First-principles data

Formula & Space group & Case & Functional & Remark & Result & expt. \\
\hline
matlockite (PbFCl) & P4/nmm & +3% biaxial strain in the (001) plane & WC & - & electron band mass 0.45 mₑ & - \\
Co & Fm-3m & - & r²SCAN & - & magnetization M 1.8 μB per atom & saturation moment per atom = 1.7 μB (fcc, approximate value) \\
HfZrO4 & P-4m2 & +2.4% uniaxial strain along [001] & HSE06@PBE & - & calculated lowest direct bandgap 6.454 eV & - \\
Sc2InAlO6 & R3 & -1% biaxial strain in the (0001) plane & r²SCAN & - & lattice strain perpendicular to the (0001) planes 0.858 % & - \\
tetragonal NiBi$_{4}$ & #125 & - & MACE-MPA-0 (machine-learned potential) & - & cell volume per atom 28 Å^3/atom & - \\
trigonal PtSSe & #156 & -1% uniaxial strain along [1-100] & optB88-vdW & - & DOS near E$_{F}$ (about ±0.4 eV) 0.203 states/eV per atom & - \\
rhombohedral AgCrS$_{2}$ & #160 & no spin & PBE & doubtful: it includes the strain energy of another functional's geometry & energy referenced to the state obtained from a ferromagnetic (FM) initial guess 1092 meV per Cr atom & - \\
trigonal TaWMo$_{2}$Te$_{8}$ & #156 & - & r²SCAN & doubtful: it includes the strain energy of another functional's geometry & heat of formation -0.3 eV atom⁻¹ & - \\
TaNbO5 & P2/m & +2.4% biaxial strain in the (001) plane, other dimensions held & PBEsol & doubtful & hole effective mass (harmonic mean over directions) 5.456 mₑ & - \\
orthorhombic Nb$_{3}$HfO$_{8}$ & #65 & - & PBEsol & - & DOS near E$_{F}$ (about ±0.4 eV) 0.552 states/eV per atom & - \\
rhombohedral BaAl$_{2}$SnO$_{6}$ & #155 & at 6 GPa & PBE & - & lattice parameter along the a axis 5.350 Å; unit-cell edge length c 13.36 Å; density ρ 6.108 g/cm^3; average nearest-neighbor distance 2.002 Å; shortest Sn nearest-neighbour distance 2.070 Å; longest Sn–neighbour distance in the first coordination sphere 2.070 Å & - \\
rhombohedral perovskite LaAlO$_{3}$ & - & - & PBE & - & lattice parameter along the a axis 5.411 Å; unit-cell edge length c 13.19 Å; density ρ 6.373 g/cm^3; average nearest-neighbor distance 2.036 Å; minimum pair distance r$_{min}$ around Al sites 1.922 Å & a = 3.788 Å (pseudocubic, single crystal, pseudocubic cell), density = 6.51 g/cm³ (rhombohedral perovskite) \\
BAl5As6 & Pmm2 & - & SevenNet-0 (machine-learned potential) & without LO-TO splitting & highest-frequency Γ mode without LO–TO splitting 561 cm-1 & - \\
trigonal SiC$_{2}$ & #164 & +1% biaxial strain in the (0001) plane & r²SCAN & - & cell volume per atom 9 Å^3/atom & - \\
trigonal ordered MoS$_{1.25}$Se$_{0.75}$ & #156 & +1.2% biaxial strain in the (0001) plane & GFN1-xTB (tight binding) & doubtful: it relaxed to a cell whose proportions differ from the given one's by over 8% & E$_{strained}$ − E$_{unstrained}$ 2.889 meV atom⁻¹; average of the two in-plane principal stresses (tension taken as positive) 2.020 GPa & - \\
rhombohedral In$_{3}$ScO$_{6}$ & #155 & - & PBE & - & electron band mass 0.26 mₑ & - \\
h-BN & #194 & +2% uniaxial strain along [0001] & r2SCAN+rVV10 & - & lattice parameter along the a axis 2.501 Å; unit-cell edge length c 6.662 Å; density ρ 2.283 g/cm^3; average nearest-neighbor distance 1.444 Å; shortest B nearest-neighbour distance 1.444 Å; longest B–neighbour distance in the first coordination sphere 1.444 Å & unstrained BN (hexagonal (layered), P63/mmc): a = 2.504, c = 6.661 Å; unstrained BN (hexagonal, P63/mmc): density = 2.2 g/cm³ \\
monoclinic Li$_{2}$AsPS$_{6}$ & #8 & +3% biaxial strain in the (100) plane, other dimensions held & r²SCAN & - & E$_{strained}$ − E$_{unstrained}$ 3.854 meV atom⁻¹; average of the two in-plane principal stresses (tension taken as positive) 0.941 GPa & - \\
In2Al3P5 & Imm2 & +2% biaxial strain in the (100) plane, other dimensions held & PBE & - & calculated band-gap energy 1.3 eV & - \\
CsCl-type NiAl & - & on the lattice of IrAl & MACE-MPA-0 (machine-learned potential) & - & B$_{0}$ 81 GPa & unstrained NiAl (Pm-3m): bulk modulus = 158 GPa \\
zinc-blende InP & F-43m & - & PET-OMAD-S (machine-learned potential) & - & shear modulus (VRH average) 31.61 GPa; Hill-averaged Young's modulus 81.32 GPa; single-crystal elastic constant C11 90.39 GPa; single-crystal elastic constant C12 49.95 GPa; single-crystal elastic constant C44 42.64 GPa; ν$_{VRH}$ 0.286 & shear modulus = 33 GPa, Young's modulus = 93.8 GPa (zincblende, isotropic polycrystal average), C11 = 101.1 GPa (zincblende, 300 K), C12 = 56.1 GPa, C44 = 44.2 GPa (zinc-blende, single crystal, 298 K, average of three measurements, ultrasound velocity), Poisson's ratio = 0.369 (zincblende, single crystal, 300 K, stress and transverse strain within {111} plane, from measured elastic constants, ultrasonic wave velocities) \\
trigonal HfZr$_{3}$W$_{2}$N$_{6}$ & #164 & - & PBEsol & - & cell volume per atom 11 Å^3/atom & - \\
wurtzite AlN & - & +1% uniaxial strain along [0001] & SevenNet-l3i5+D3(BJ) (machine-learned potential) & - & cell volume per atom 10 Å^3/atom & unstrained AlN (P63mc): volume = 10.43 Å³/atom (diffraction) \\
YSc3InN5 & R3m & +1.2% biaxial strain in the (0001) plane & SevenNet-0 (machine-learned potential) & - & E$_{strained}$ − E$_{unstrained}$ 3.869 meV atom⁻¹; average of the two in-plane principal stresses (tension taken as positive) 4.115 GPa & - \\
ZnSiN2 & R3m & - & PBEsol & - & hole effective mass (harmonic mean over directions) 0.573 mₑ; shear modulus (VRH average) 92.34 GPa; Hill-averaged Young's modulus 237.7 GPa; single-crystal elastic constant C11 333.2 GPa; single-crystal elastic constant C12 122.4 GPa & - \\
HfSnSe4 & - & sheet, +1% uniaxial strain along a shortest lattice vector & LDA & - & WF 6.2 eV & - \\
MoW3 & Fm-3m & - & LDA (VWN) & - & DOS near E$_{F}$ (about ±0.2 eV) 0.532 states/eV per atom & - \\
tetragonal YGaAl$_{2}$N$_{4}$ & #111 & - & SevenNet-0+D3(BJ) (machine-learned potential) & - & cell volume per atom 13 Å^3/atom & - \\
trigonal ordered Sn$_{0.5}$Ge$_{0.5}$Se$_{2}$ & #164 & - & r2SCAN+rVV10 & - & cell volume per atom 25 Å^3/atom & - \\
hexagonal Be$_{3}$La$_{2}$P$_{4}$ & #187 & -0.75% biaxial strain in the (0001) plane & r2SCAN+D3(BJ) & - & E$_{strained}$ − E$_{unstrained}$ 1.397 meV atom⁻¹; average of the two in-plane principal stresses (tension taken as positive) -1.317 GPa & - \\
cubic Mo$_{4}$AlS$_{8}$ & #216 & +1.5% biaxial strain in the (001) plane & LDA & - & calculated band-gap energy 0.0 eV & - \\
HfTi3O8 & Cmmm & -3% biaxial strain in the (100) plane & optB88-vdW & - & hole effective mass (harmonic mean over directions) 2.852 mₑ & - \\